{"formula": "phosphorus pentaselenide", "sg": "P2₁/c", "xc": "r2SCAN+D3", "theoretical energy band gap [eV]": 1.37}
{"formula": "kesterite copper zinc germanium sulfide", "sg": "I4̄", "case": "on the r2SCAN structure", "measured": "band gap 2.07 eV (300 K, optical transmission)", "xc": "B3LYP", "theoretical direct gap E_g^dir [eV]": 2.16}
{"formula": "joegoldsteinite (manganese thiochromite)", "measured": "volume 18.45 Å³/atom (diffraction)", "xc": "r2SCAN", "cell volume per atom [A^3/atom]": 18.4}
{"formula": "scheelite lithium gadolinium fluoride", "xc": "vdW-DF2", "remark": "in its own antiferromagnetic order", "magnetic moment [μ_B/atom]": 0.00}
{"formula": "Pb3Bi2S6", "sg": "Cmcm", "xc": "r2SCAN+rVV10", "formation energy per atom [eV/atom]": -0.56}
{"formula": "InTe", "sg": "Fm-3m", "xc": "r2SCAN+D4", "TO phonon frequency at Γ [1/cm]": 86.1}
{"formula": "CrS", "sg": "C2/c", "measured": "formation enthalpy -155.6 kJ/mol, or -0.8063 eV/atom (monoclinic, 298 K)", "xc": "vdW-DF2", "formation energy per atom [eV/atom]": -0.60}
{"formula": "cubic Laves phase HfCo₂", "measured": "formation enthalpy -118 kJ/mol (by direct synthesis calorimetry)", "xc": "LAK", "formation energy per atom [eV/atom]": -0.16}